Simulation summary

Calculations on AlGaO₃ [R32, rhombohedral] with HSE06 hybrid DFT yield a calculated Eg^dir of 6.17 eV and a calculated band gap including spin-orbit coupling of 6.02 eV. In experiments on AlGaO3 (alloy, R-3c), the band gap is 6.45 eV (film, XPS energy-loss onset).